Ni3Tb2Si10 in Cmmm; r2SCAN meta-GGA; volume: 15.8 Å³ per atom
Ba2TlNaTe4 in I-42m; r2SCAN meta-GGA; volume: 35.6 Å³ per atom
TiZrSr2O6 in P4/mmm; r2SCAN meta-GGA; volume: 13.2 Å³ per atom
Nb2NClF6 in Pma2; r²SCAN+D4; volume: 17.1 Å³ per atom
HgMgCs2Br6 in Fm-3m; r²SCAN+rVV10; volume: 32.4 Å³ per atom
GaCs2SbCl6 in Fm-3m; r²SCAN+rVV10; volume: 31.6 Å³ per atom
NbTe in Pmmn, treated as non-magnetic; r²SCAN+rVV10; volume: 21.2 Å³ per atom
Ba3N2 in R-3c; r²SCAN+rVV10; volume: 26.0 Å³ per atom
TiLi2Te3 in C2/m; r2SCAN meta-GGA; volume: 24.7 Å³ per atom
SnMgK2Se4 in I-42m; r²SCAN+rVV10; volume: 27.5 Å³ per atom
RhCa2H6 in P4/mmm; r2SCAN meta-GGA; volume: 10.3 Å³ per atom
PdK2As in Cmcm; r²SCAN+rVV10; volume: 27.1 Å³ per atom
RbBr3 in P21; r2SCAN meta-GGA; volume: 37.5 Å³ per atom
CuBiO2 in R-3m; HSE06 hybrid DFT; volume: 17.2 Å³ per atom
KPd3B in P6/mmm; r2SCAN meta-GGA; volume: 15.8 Å³ per atom
GaLiRb2F6 in R-3m; r2SCAN meta-GGA; volume: 14.0 Å³ per atom [experimental value: volume = 14.17 Å³/atom (diffraction)]
Ni2SbTe2 in R-3m; r²SCAN+rVV10; volume: 20.6 Å³ per atom [experimental value: Ni2SbTe2 (P63/mmc): volume = 20.75 Å³/atom (diffraction)]
PtLiTe in F-43m; r2SCAN meta-GGA; volume: 19.5 Å³ per atom
Ra3Au in Immm; r2SCAN meta-GGA; volume: 60.0 Å³ per atom
RuScTe in F-43m; r2SCAN meta-GGA; volume: 20.5 Å³ per atom
TaHg2NaF8 in P-31c; HSE06 hybrid DFT; volume: 21.2 Å³ per atom
BeB2P3 in Imm2; r2SCAN meta-GGA; volume: 12.7 Å³ per atom
MgRh4Ir4 in P-3m1; r2SCAN meta-GGA; volume: 14.1 Å³ per atom
SnSr2 in Pnma; r²SCAN+rVV10; volume: 37.6 Å³ per atom [experimental value: volume = 37.95 Å³/atom (diffraction)]